Compound, Symmetry, Case, Method, Calculated band gap [eV], experimental value
Zn3SSeTe, "P3m1, No. 156", -1.5% biaxial strain in the (0001) plane, GLLB-SC, 0.76, -
RbMg2AsSe, I-4m2, on the lattice of RbCd2AsSe, r²SCAN+D3(BJ), 1.10, -
beta-Sn-type indium antimonide, -, +0.5% biaxial strain in the (001) plane, r²SCAN+rVV10, 0.00, unstrained InSb (F-43m): band gap = 0.16 eV
TiTaC2, P4/mmm, -, DFT-PBE, 0.00, -
PbVCSn, "P3m1, No. 156", -, DFT-r2SCAN, 0.00, -
zinc-blende CdSe, F-43m, -, DFT-PBEsol, 0.48, "band gap = 1.7 eV (zincblende, 300 K)"
ideal beta-cristobalite GeO2, Fd-3m, -, HSE06@PBE, 4.49, GeO2 (amorphous): optical gap = 5.63 eV
MgNaHBr2, "Pmmm, No. 47", -, GW (G0W0 from PBE), 5.67, -